Within PBEsol, K2BeO2 (space group I4/mmm) is found to have an electron effective mass m* of 0.49 mₑ.

Zn$_2$GaNO$_2$ (space group Cmc2$_1$) was studied in sX-LDA, where its calculated electronic band gap equals 2.5 eV.

RuNO$_2$F$_6$ (space group Cmmm) (at 4.5 GPa) was studied in HSE06+D3(BJ), where its total magnetic moment per atom equals 0.3 Bohr magnetons per atom.

Within PET-OMat-S (machine-learned potential), LaMnFeSi$_2$ (space group I$\bar{4}$m2) is found to have a softest optical mode frequency at q = 0 (negative if unstable) of 147.0 cm^-1.

Within HSE06, Ba$_3$Ta$_2$O$_8$ (space group R$\bar{3}$m) is found to have a calculated electronic band gap of 6.1 eV.

Within SevenNet-0+D3(BJ) (machine-learned potential), B5P3Sb2 (space group R3m) (+2% biaxial strain in the (0001) plane) is found to have a volume per atom of 14 Å³/atom.

Within HSE06, Pt$_3$In (space group Cmmm) (remark: doubtful: it includes the strain energy of another functional's geometry) is found to have an enthalpy of formation of -0.4 eV/atom.

Zn$_4$OTe$_3$ (space group P$\bar{4}$3m) (-1.5% biaxial strain in the (001) plane) was studied in AM05, where its strain-induced change in total energy equals 1.911 meV per atom and its average of the two in-plane principal stresses (tension taken as positive) equals -0.894 GPa.

Within r2SCAN, CuSc$_4$C$_2$S (space group P$\bar{6}$m2) is found to have a DOS within ~0.2 eV of E$_F$ of 0.439 states/eV per atom.

Ba$_2$PtI (space group P2$_1$/m) was studied in PET-MAD-S 1.6 (machine-learned potential), where its volume per atom equals 37 Å³/atom.

Within CAM-B3LYP, MgHg2S3 (space group P3m1) (remark: without LO-TO splitting) is found to have a highest-frequency Γ mode without LO–TO splitting of 374 cm^-1.

HfPb$_2$GeO$_8$ (space group Cmm2) (on the lattice of HfSn2GeO8) was studied in PBEsol (remark: without LO-TO splitting), where its highest-frequency Γ mode without LO–TO splitting equals 815 cm^-1.

Within r2SCAN+rVV10, Mg6ZnAl (space group Amm2) is found to have a DOS within ~0.2 eV of E$_F$ of 0.343 states/eV per atom.

Ga$_4$NP$_2$As (space group Amm2) was studied in r2SCAN, where its density ρ equals 4.835 g cm⁻³, its mean nearest-neighbour distance equals 2.177 Å, its unit-cell parameter a equals 3.729 Å, its lattice constant b equals 7.500 Å, its unit-cell edge length c equals 10.55 Å and its mean first-shell distance at the Ga site equals 2.250 Å.

Within SevenNet-l3i5 (machine-learned potential), Sn2Ge4SiC (space group Fmm2) (remark: doubtful: the cell and its end members may not have kept one structure) is found to have a ΔH$_{mix}$ relative to SnGe$_2$C (Pmm2) and SnGe$_2$Si (Pmm2) of 62.63 meV per atom.

Within PET-OMat-S (machine-learned potential), RbCdCl3 (space group P63/mmc) (+0.75% biaxial strain in the (10-10) plane) is found to have a softest optical mode frequency at q = 0 (negative if unstable) of -29.03 cm^-1.

barium tetrafluorostannate (space group Amm2) (same cell size and shape as BaGeF4) was studied in HSE06, where its calculated lowest direct bandgap equals 5.407 eV.

Within PBE0, Ga$_2$Al$_2$PAs$_3$ (space group P3m1) is found to have a calculated lowest direct bandgap of 2.545 eV.

Within PET-OMat-S+D3(BJ) (machine-learned potential), Sr6Sb2AsBr3 (space group C2/m, No. 12) is found to have a K$_0$ of 25 GPa.

Within r2SCAN, SrAlInSnO$_6$ (space group R3) is found to have a volume per atom of 14 Å³/atom.

Within SCAN+rVV10, Cs$_2$Ag$_2$SeTe (space group P$\bar{6}$m2) (remark: doubtful: the gap is so narrow that the bands may be inverted) is found to have a hole effective mass (harmonic mean over directions) of 0.140 mₑ.

Ti$_2$V$_2$GeSi (space group P4mm) was studied in r2SCAN, where its DOS within ~0.2 eV of E$_F$ equals 0.537 states/eV per atom, its directionally averaged bare plasma frequency equals 3.788 eV, its basal-plane Drude plasma energy ħω_p equals 4.151 eV, its ħω_p,c equals 2.928 eV, its directionally averaged resistivity–mean free path product equals 13.62 10⁻¹⁶ Ω m² and its in-plane ρλ product equals 11.86 10⁻¹⁶ Ω m².

Within HSE06, cubic Si$_3$N$_4$ is found to have a calculated electronic band gap of 4.8 eV. Experimentally, it has a band gap of 4.8 eV (cubic spinel, powder, soft X-ray absorption and emission spectroscopy).

CsBeBrCl$_2$ (space group Cc) was studied in EV93, where its average electronic part of the relative permittivity equals 2.537 and its polarization-averaged long-wavelength refractive index equals 1.593.